A 2D slab of CdI2-type GeI2 (P-3m1) (number of layers: 3) was studied in r2SCAN+rVV10, where its electron affinity χ equals 3.69 eV.
Within vdW-DF-cx, a sheet of PtO2 (P63mc) (1 layer) is found to have an electron affinity χ of 5.44 eV.
A (110) slab of MgCdSe2 (I-42d) (film thickness 6.4 Å) was studied in PBE+D3(BJ), where its electron affinity χ equals 3.58 eV.
In the lab, InP (zincblende, F-43m) shows an electron affinity of 4.38 eV. A (10-10) slab of wurtzite InP (P6_3mc) (film thickness 14.6 Å) was studied in PBEsol+D3(BJ), where its electron affinity χ equals 4.38 eV.
Measurements on MgO (rocksalt, Fm-3m) find an electron affinity of 0.85 eV (300 K). A (001) slab of rock-salt MgO (film thickness 10.5 Å) was studied in r2SCAN, where its electron affinity χ equals 1.15 eV.
Within PBEsol, the (010) surface of SnSi2Ge3 (Imm2) (6.0 Å film, hydrogen-capped) is found to have an electron affinity χ of 3.25 eV.
A (100) slab of CdBiS2Br (C2/m) (film thickness 13.3 Å) was studied in PBEsol, where its electron affinity χ equals 4.21 eV.
As measured, SiO2 (amorphous) has an electron affinity of 0.9 eV (300 K, approximate). A (001) slab of low cristobalite (SiO2) (film thickness 10.6 Å) was studied in r2SCAN, where its electron affinity χ equals 4.35 eV.
Within PBEsol, a (100) slab of Ga4AlAs5 (Imm2) (film thickness 8.1 Å) (remark: doubtful: the k-points may have missed a band edge, or a crossing of bands) is found to have an electron affinity χ of 4.08 eV.
Within r2SCAN+rVV10, a (11-20) slab of Al2AsSb (R3m) (film thickness 10.5 Å) is found to have an electron affinity χ of 4.43 eV.
The (11-20) surface of ScInN2 (R-3m) (8.1 Å film) was studied in PBEsol, where its electron affinity χ equals 3.91 eV.
Within PBE+D3(BJ), a (11-20) slab of Cd2SSe (P3m1) (film thickness 8.4 Å) is found to have an electron affinity χ of 4.19 eV.
A 2D slab of SnPtSSe3 (Pm) (number of layers: 2) was studied in PBE+D3(BJ) (remark: doubtful), where its electron affinity χ equals 4.48 eV.
A 2D slab of InGaSeTe (R3m) (1L) was studied in HSE06@PBE (remark: doubtful), where its electron affinity χ equals 3.84 eV.
A (11-20) slab of GeSi3 (R3m) (11.6 Å slab, dangling bonds saturated with H) was studied in PBEsol, where its electron affinity χ equals 3.71 eV.
Within LDA, a (10-10) slab of HgS (P6_3mc) (film thickness 3.6 Å) is found to have an electron affinity χ of 4.42 eV.